First-principles data

| Formula | Symmetry | Functional | Remark | Result | experimental value |
|---|---|---|---|---|---|
| hafnium germanate (HfGeO₄) | I4₁/a, no. 88 | r2SCAN+rVV10 | - | cohesive energy E_coh 6.59 eV atom⁻¹ | - |
| haydeeite (Cl₂Cu₃H₆MgO₆) | - | SCAN | - | site-resolved spin magnetic moment of Cu 0.71 μB | - |
| carbon (C) | Fd3̄m, no. 227 | HSE | - | calculated smallest direct gap 7.04 eV | smallest direct gap = 7.0 eV (diamond, approximate, optical spectrum threshold) |
| c-boron arsenide | - | PBE+D3 | - | elastic stiffness coefficient c33 278 GPa; elastic stiffness coefficient c44 153 GPa; elastic stiffness coefficient c66 153 GPa | C44 = 149 GPa (cubic, single crystal, 298 K) |
| tungsten oxytetrachloride (WOCl₄) | I4, no. 79 | PBE+D3 | D3 may have made this false | ΔE_f -1.31 eV atom⁻¹ | formation enthalpy = -671.11 kJ/mol (single crystal, 298.15 K, solution calorimetry) |
| K2ZnSn2Se6 | P4/ncc | rev-vdW-DF2 | - | unit-cell edge length a 8.165 angstrom; lattice parameter c 19.688 angstrom | a = 8.151, c = 19.57 Å (293 K, diffraction) |
| sulvanite-type copper niobium selenide | - | LAK | - | ΔE_f -0.64 eV atom⁻¹ | - |
| CsCl-type LuPd | Pm3̄m, no. 221 | revPBE | - | cell volume per atom 20.9 Å³/atom | volume = 20.04 Å³/atom (diffraction) |